Crystal  Space group  System  Functional  Volume [Å³/atom]  experimental value
ZrTiN2  Pmmn  -  r²SCAN+D3(BJ)  11  -
WN2  Fd-3m  -  DFT-PBEsol  26  WN2 (R-3m): volume 13.18 Å³/atom (diffraction)
GaAl3PAs3  Amm2  +1.5% biaxial strain in the (001) plane  DFT-PBEsol  23  -
InGaAl2P4  P-4m2  -  DFT-PBEsol  22  -
SiC  Pmm2  -  PET-MAD-S 1.6 (machine-learned potential)  11  SiC (24-layer polytype, R3m): volume 10.37 Å³/atom (diffraction)
GaAl5P6  C222  -  GFN1-xTB (tight binding)  22  -
K2MgH3F  Immm  -  DFT-r2SCAN  16  -
TiNiSb  F-43m  -  MACE-MPA-0 (machine-learned potential)  17  volume 16.87 Å³/atom (diffraction)
PtB  I4/mmm  -  BEEF-vdW  14  PtB (P63/mmc): volume 9.91 Å³/atom (diffraction)
SrPt3P  I4mm  -  optB88-vdW  19  -
GaAl2BN4  I-4  -  DFT-r2SCAN  9  -
Nb2MoNi  P4/mmm  -  AM05  15  -